[DFT (PBEsol)] Ti3N2 [R-3c], (11-20) surface: work function = 3.3 eV
[r2SCAN meta-GGA] zinc thioaluminate [I-4]: density-of-states mass of the electrons = 0.56 mₑ, density-of-states mass of the holes = 4.00 mₑ, electrons' least distance to the next band, among the states near their edge = 0.10 eV, electron mass in the lightest direction = 0.38 mₑ, electron mass in the heaviest direction = 0.86 mₑ, distance from the electrons' edge to the other spin's = 0.00 eV
[r2SCAN+rVV10] BiCuOS [P4/nmm], neutral Bi vacancy (remark: unsure): change of the net moment by a vacancy = 0.00 μB
[r2SCAN meta-GGA] Ga2SnTe [I-42d]: density = 5.35 g/cm³, energy above competing phases = 36 meV/atom, cohesive energy = 2.99 eV/atom
[HSE06 hybrid DFT] BiCu3S4 [I-42m]: calculated band gap = 0.0 eV
[r2SCAN meta-GGA] MoSb2 [C2/m]: net magnetic moment = 0.0 μB/atom
[G0W0 with spin-orbit coupling] chalcopyrite CaGeN2: calculated band gap = 4.3 eV
[r2SCAN+rVV10] Ba3SrRu2O9 [C2/c], (001) surface (remark: may be polar): surface energy = 1.3 J/m2
[DFT (PBEsol)] La11Au12GaBi16 [P-4]: formation energy = -0.8 eV/atom
[BEEF-vdW, on RPBE's structures] Ti2Si [I4/mcm], (101) surface: adsorption energy of H by BEEF-vdW = -0.99 eV, adsorption energy of S by BEEF-vdW = -3.42 eV, adsorption energy of H less that of S by BEEF-vdW = 2.43 eV
[r2SCAN+rVV10] SbS [P2_1/c]: volume = 29 Å³/atom
[r2SCAN+rVV10] BaCa2(AsO4)2 [R-3]: net magnetic moment = 0.0 μB/atom
[r2SCAN+rVV10] GeSiTe3 [P-31m]: density = 5.54 g/cm³, energy above competing phases = 10 meV/atom, cohesive energy = 3.34 eV/atom, states at Fermi level = 0.46 per eV per atom
[HSE06 hybrid DFT] Na2AuSb [Cmcm]: calculated least direct gap = 0.72 eV, calculated band gap with spin-orbit coupling = 0.53 eV
[r2SCAN+rVV10] Y2InAl2 [P4/mbm]: mean surface energy of the equilibrium shape = 1.34 J/m², share of the equilibrium shape on its main form of face = 43 %, flatness of the equilibrium shape = 1, elongation of the equilibrium shape = 1.15, sphericity of the equilibrium shape = 0.95, formation energy of a 5 nm particle = -0.315 eV per atom
[r2SCAN meta-GGA] ScSiO3 [P-31m]: formation energy = -3.2 eV/atom
[G0W0 with the Wannier-Mott model (from r2SCAN)] ordered Mg0.5Zn0.5Se [Pmn2_1] (remark: with the binding by the Wannier-Mott model): calculated optical gap by G0W0 and the Bethe-Salpeter equation = 3.48 eV
[r2SCAN meta-GGA] Mg8Sn [I4/mmm]: density = 2.56 g/cm³, energy above competing phases = 44 meV/atom, cohesive energy = 1.93 eV/atom, states at Fermi level = 0.38 per eV per atom
[r2SCAN+rVV10] monoclinic Cu2GeS3 [Cc], (010) surface (remark: a learned potential puts a cut that couldn't be used 0.08 J/m² lower): semilocal electron affinity = 4.52 eV, semilocal ionisation energy = 5.21 eV
[r2SCAN meta-GGA] Ni3Pd4 [C2/m], (001) surface: surface energy = 1.9 J/m2
[the study of adsorption in HSE06 (starting from r2SCAN+rVV10's structures)] AgPbCuTe3 [P21/m], (001) surface: adsorption energy of CO by HSE06 = -0.07 eV
[the study of adsorption in HSE06 (starting from r2SCAN's structures)] erbium chromite [Pnma], (121) surface: adsorption energy of H by HSE06 = -0.90 eV
[HSE06 hybrid DFT] Pd7WSe16 [R-3]: calculated band gap = 0.0 eV
[r2SCAN meta-GGA] Hf6CoAl2 [P-62m]: volume = 19 Å³/atom
[HSE06 hybrid DFT] ZrGeTe4 [Cmc2_1]: calculated band gap = 0.7 eV; vs measured: optical gap 0.5 eV (roughly, an indirect gap, at room temperature, from a Tauc plot, on bulk flakes)
[r2SCAN meta-GGA] Sc2Ta3Ge4 [Pnma]: bulk modulus = 154 GPa
[HSE06+D3] Sb2Te3 [R-3m]: calculated least direct gap = 0.20 eV, density = 6.84 g/cm³, energy above competing phases = -34 meV/atom; vs measured: density 6.52 g/cm³
[G0W0@r2SCAN (with r2SCAN's spin-orbit coupling added)] InSnCl3 [R-3]: calculated least direct gap by G0W0 with spin-orbit coupling = 4.50 eV, calculated excess of the least direct gap over the band gap by G0W0 with spin-orbit coupling = 0.09 eV
[r2SCAN meta-GGA] Ni5O4(AsO4)2 [C2/m], (010) surface: work function = 4.8 eV
[r2SCAN meta-GGA] Zr4Al3Ge [Pmm2], (111) surface: surface energy = 1.7 J/m2
[r2SCAN meta-GGA] UCoAl [P-62m]: net magnetic moment = 0.6 μB/atom
[DFT (PBEsol)] YHf2N3 [P-3m1], (10-11) surface: work function = 2.4 eV